With DFT (PBEsol), we obtain for ZrGeO4 (space group Cmmm) a conduction-band effective mass of 0.36 m_e.
With DFT-LDA, we obtain for NaHNb2O6 (space group R3) a V/N of 11.4 Å³/atom.
With DFT (PBEsol), we obtain for tetragonal GeO2 (at 7.5 gigapascals) a lowest optical phonon frequency at Γ (imaginary shown as negative) of 137.4 cm⁻¹, a ⟨ε∞⟩ of 4.255 and a directionally averaged long-wavelength refractive index of 2.063. As measured, GeO2 (P42/mnm) at ambient pressure has an electronic permittivity of 4.1 (in the basal plane). As measured, GeO2 (crystalline, 6-coordinated Ge, P42/mnm) at ambient pressure has a refractive index of 2.016 (at 589 nm, mean over crystal directions if anisotropic).
Calculations on GaAlSb2 (space group P-4m2) (-1% biaxial strain in the (001) plane) with DFT (PBE) yield a lowest optical phonon frequency at Γ (imaginary shown as negative) of 59.25 cm⁻¹.
With HSE06@PBE, we obtain for Zn2CdWO6 (space group Imm2) a calculated E_gap of 2.97 eV.
Calculations on B3Sb2As (space group Imm2) ((001) plane strained biaxially by -1.5%) with DFT-LDA yield a calculated E_gap of 0.63 eV.
With DFT (PBE), we obtain for the tungsten titanium vanadium oxide WTi2VO8 (space group C2/m) an a-axis lattice constant of 9.398 Å, a length of lattice vector b of 5.933 Å, a length of lattice vector c of 4.699 Å, a ρ of 5.814 g/cm³, a ⟨dNN⟩ of 1.958 Å and a lattice angle β of the conventional cell of 91.00 deg.
With HSE06@PBE, we obtain for Ge4S2SeTe (space group Pm) (-2% [100] uniaxial strain) a calculated E_gap of 0.99 eV.
With DFT (PBE), we obtain for the potassium gold sulfide KAu3S2 (space group C2/m) (+0.75% [001] uniaxial strain) (remark: doubtful: it relaxed to a cell whose proportions differ from the given one's by over 8%) a V/N of 28.3 Å³/atom.
With optB86b-vdW, we obtain for the tin rhenium telluride SnReTe4 (space group P-6m2) (at 3 gigapascals) (remark: doubtful) a density of states at the Fermi energy of 0.754 states/eV per atom.
Calculations on a sheet of GeBi2Te4 (+1% biaxial strain in its plane) with HSE06 hybrid DFT yield a calculated lowest direct bandgap of 0.896 eV.
With DFT (PBE), we obtain for GeSi3O8 (space group P2/m) a Debye temperature (elastic) of 992.9 K.
With DFT (PBEsol), we obtain for the cadmium copper oxide CdCu2O3 (space group P3m1) ((0001) plane strained biaxially by +0.8%) an a-axis lattice constant of 3.295 Å, a length of lattice vector c of 16.16 Å, a ρ of 6.284 g/cm³, a ⟨dNN⟩ of 1.988 Å, a shortest O–neighbor distance in the first coordination shell of 1.911 Å and a largest O–ligand distance in the first coordination shell of 2.193 Å.
With DFT (PBEsol), we obtain for NaPSeTe (space group P3m1) a V/N of 30.9 Å³/atom.
With PET-OMAD-S (machine-learned potential), we obtain for SnGeSiN4 (space group Cm) a G_VRH of 157.4 GPa and a Young's modulus (Voigt–Reuss–Hill average) of 384.7 GPa.
With DFT (PBEsol), we obtain for Si5CGe4 (space group R3m) (-2% [0001] uniaxial strain) a V/N of 18.8 Å³/atom.
With DFT-LDA, we obtain for kalininite (ZnCr2S4) (-1.5% [001] uniaxial strain) a magnetization M of 0.85 μ_B/atom. Measurements on unstrained ZnCr2S4 (Fd-3m) find a saturation moment per atom of 0.8571 μB (single crystal, in a saturating field, 1.5 K, pulsed-field magnetisation).
With r2SCAN meta-GGA, we obtain for the hafnium zirconium oxide HfZrO4 (space group I4_1/a) (+1.5% [001] uniaxial strain) (remark: doubtful) a hole eff. mass (directional harmonic avg.) of 1.304 m_e.
Calculations on wurtzite AlSb (applied [1-100]–[0001] shear of +3%) with DFT (PBEsol) yield an E(ε) − E(0) of 1.842 meV/atom and a σ_shear of 0.672 GPa.
Calculations on intermetallic CoAg (space group P6_3/mmc) (without spin polarization) with DFT (PBE) (remark: doubtful) yield a DOS near EF (about ±0.4 eV) of 2.035 states/eV per atom.
With DFT (PBEsol), we obtain for the magnesium scandium gallium oxide Mg3ScGaO6 (space group R3m) a conduction-band effective mass of 0.47 m_e.
With PBE+U, we obtain for PtFeF4 (space group I4/mcm) a largest local magnetic moment (spin contribution) of 3.800 Bohr magnetons.
With DFT (PBEsol), we obtain for the niobium tin oxide NbSnO4 (space group Cmmm) (at 9 gigapascals) an a-axis lattice constant of 6.700 Å, a length of lattice vector b of 6.808 Å, a length of lattice vector c of 3.056 Å, a ρ of 6.566 g/cm³, a ⟨dNN⟩ of 2.003 Å and a shortest Nb–neighbor distance in the first coordination shell of 1.971 Å.
With vdW-DF-cx, we obtain for VHfSSe3 (space group P3m1) (no spin) (remark: doubtful: it includes the strain energy of another functional's geometry) an energy relative to the solution obtained from ferromagnetic initial spins of 118.1 meV per V atom.